Simulation summary

YNbO4 [P2/c] by DFT (PBEsol) => cell volume per atom 12.0 Å3/atom [experiment: YNbO4 (C2/c): volume = 12.22 Å³/atom (diffraction)]
CdZn3S2Se2 [Cm, monoclinic] by hybrid DFT (HSE06) => cell volume per atom 22.9 Å3/atom
SnGa2CdAs4 [I-42m, tetragonal] by hybrid DFT (HSE06) => cell volume per atom 25.6 Å3/atom
CaBa2Te3 [P-3m1, trigonal] by N12 => cell volume per atom 38.6 Å3/atom
AlBPSb [P3m1], +1% biaxial strain in the (0001) plane by DFT (PBEsol) => cell volume per atom 19.6 Å3/atom
PdGe [P2_13, cubic] by DFT (PBEsol) => cell volume per atom 15.4 Å3/atom [experiment: PdGe (Pnma): volume = 15.75 Å³/atom (diffraction)]
Pd3LiCa8 [P422, tetragonal] by DFT (r2SCAN) => cell volume per atom 29.2 Å3/atom
HfRuCuSi2 [I-4m2], +2.25% biaxial strain in the (001) plane by DFT (r2SCAN) => cell volume per atom 14.8 Å3/atom
cubic perovskite SrFeO3 [Pm-3m] by WC => cell volume per atom 11.0 Å3/atom
SrSbBiO6 [P312, trigonal], uniaxial strain ε = +1.5% along [11-20] by DFT (r2SCAN) => cell volume per atom 15.3 Å3/atom
MgY2Sc [P4/mmm] by PET-MAD-S 1.6 (machine-learned potential) => cell volume per atom 28.6 Å3/atom
MoW3Ge8 [Immm] by PET-OMAD-S (machine-learned potential) => cell volume per atom 14.9 Å3/atom
CrCuSe2 [R3m, rhombohedral] by HSE12 => cell volume per atom 19.3 Å3/atom [experiment: volume = 18.89 Å³/atom (diffraction)]
Co3InN [Pm-3m] by DFT (r2SCAN) => cell volume per atom 11.1 Å3/atom
LiCa4B3N6 [Im-3m] by SCAN => cell volume per atom 12.7 Å3/atom [experiment: volume = 12.86 Å³/atom (diffraction)]
RbCs2Bi [Fm-3m] by PET-OMAD-S (machine-learned potential) => cell volume per atom 47.8 Å3/atom
AuBiOTe [Cmme], at 1.5 GPa by vdW-DF3-opt1 => cell volume per atom 21.2 Å3/atom
Ba4SeS3I4 [C2, monoclinic] by DFT (r2SCAN) => cell volume per atom 37.9 Å3/atom
Mg4ZnS2Te2Se [Cm] by BEEF-vdW => cell volume per atom 27.4 Å3/atom
Al5CuW4 [P4/mmm, tetragonal] by PET-OMat-S (machine-learned potential) => cell volume per atom 15.3 Å3/atom
ZrTiMoCu [F-43m] by DFT (PBEsol) => cell volume per atom 16.0 Å3/atom
AlZn3Ca [I4mm, tetragonal] by DFT (PBEsol) => cell volume per atom 18.7 Å3/atom
L12 Pd3Ti [Pm-3m, cubic], (111) in-plane biaxial strain of -1.5% by hybrid DFT (HSE06) => cell volume per atom 14.4 Å3/atom [experiment: unstrained Pd3Ti (Pm-3m): volume = 13.94 Å³/atom (diffraction)]
Co4Rh [I4/m], +2% biaxial strain in the (001) plane by DFT (r2SCAN) => cell volume per atom 11.8 Å3/atom